Computed values

| Compound | Space group | System | Theory | Remark | Result | measured |
|---|---|---|---|---|---|---|
| AlBNAs | #160 | under 2 GPa | PBEsol | - | density of states within about 0.2 eV of the Fermi level 0.150 states/eV per atom | - |
| tetragonal La2CoO4 | #139 | +2% axial strain in the [100] direction | PW91 | - | density of states within about 0.2 eV of the Fermi level 0.433 states/eV per atom; spin polarisation near the Fermi level -65.65 %; largest spin moment on one atom 1.853 μB | unstrained La2CoO4 (phase not stated): ordered moment 2.9 μB (single crystal, for Co, same in both magnetic phases, not corrected for zero-point reduction, neutron diffraction) |
| Hf-Au compound HfAu2 | #139 | - | LDA | - | density of states within about 0.2 eV of the Fermi level 0.487 states/eV per atom; mean Fermi velocity 3.101 10⁵ m/s | - |
| ordered Zr0.75Ti0.25N | #47 | (010) biaxial strain, ε = -0.8% | PBE | - | density of states within about 0.2 eV of the Fermi level 0.377 states/eV per atom; energy relative to the unstrained cell 2.876 meV/atom; mean in-plane stress, positive in tension -4.861 GPa | - |
| MoNbSi2 | R-3m | - | revTPSS | - | density of states within about 0.2 eV of the Fermi level 0.879 states/eV per atom; mean Fermi velocity 3.969 10⁵ m/s | - |
| ordered CdSe0.5Te0.5 | #187 | - | r2SCAN | - | density of states within about 0.2 eV of the Fermi level 0.091 states/eV per atom | - |
| Ca-Ga-Pb compound Ca2GaPb | #38 | lattice parameters set to Ca2GaSn values | rev-vdW-DF2 | doubtful | density of states within about 0.2 eV of the Fermi level 0.350 states/eV per atom | - |
| ordered Sn0.5Ge0.5 | #69 | under +2.4% shear between [100] and [010] | LDA | - | density of states within about 0.2 eV of the Fermi level 0.391 states/eV per atom; mean Fermi velocity 8.841 10⁵ m/s | - |
| tantalum titanium carbide TaTiC2 | #123 | - | PBEsol | - | density of states within about 0.2 eV of the Fermi level 0.294 states/eV per atom; mean Fermi velocity 6.998 10⁵ m/s | - |
| C49-TiSi2 | - | (010) biaxial strain, ε = +1.5% | r2SCAN | - | density of states within about 0.2 eV of the Fermi level 0.262 states/eV per atom | - |
| Al2B2N3P | #187 | - | PBE | doubtful | density of states within about 0.2 eV of the Fermi level 0.099 states/eV per atom | - |
| AlB2-type CrB2 | #191 | - | BLYP | not the ground state | density of states within about 0.2 eV of the Fermi level 0.731 states/eV per atom; mean Fermi velocity 2.905 10⁵ m/s; spin polarisation near the Fermi level 43.22 %; largest spin moment on one atom 1.445 μB | ordered moment 0.5 μB (hexagonal C32 (AlB2-type), single crystal, for Cr, neutron scattering) |
| ordered MnS0.5Te0.5 | #166 | +2.4% axial strain in the [0001] direction | PBEsol | doubtful | density of states within about 0.2 eV of the Fermi level 0.288 states/eV per atom | - |
| FePtNi | P3m1 | -1% biaxial strain in the (0001) plane | LDA | - | density of states within about 0.2 eV of the Fermi level 0.892 states/eV per atom; mean Fermi velocity 3.872 10⁵ m/s; spin polarisation near the Fermi level -49.10 %; largest spin moment on one atom 2.647 μB | - |
| VAsBr | #156 | +2% axial strain in the [1-100] direction | LDA | - | density of states within about 0.2 eV of the Fermi level 0.998 states/eV per atom; mean Fermi velocity 2.121 10⁵ m/s; spin polarisation near the Fermi level 13.31 %; largest spin moment on one atom 0.352 μB | - |
| ordered PdGe0.5Si0.5 | #11 | under +4.5% shear between [001] and [100] | PBE | - | density of states within about 0.2 eV of the Fermi level 0.297 states/eV per atom | - |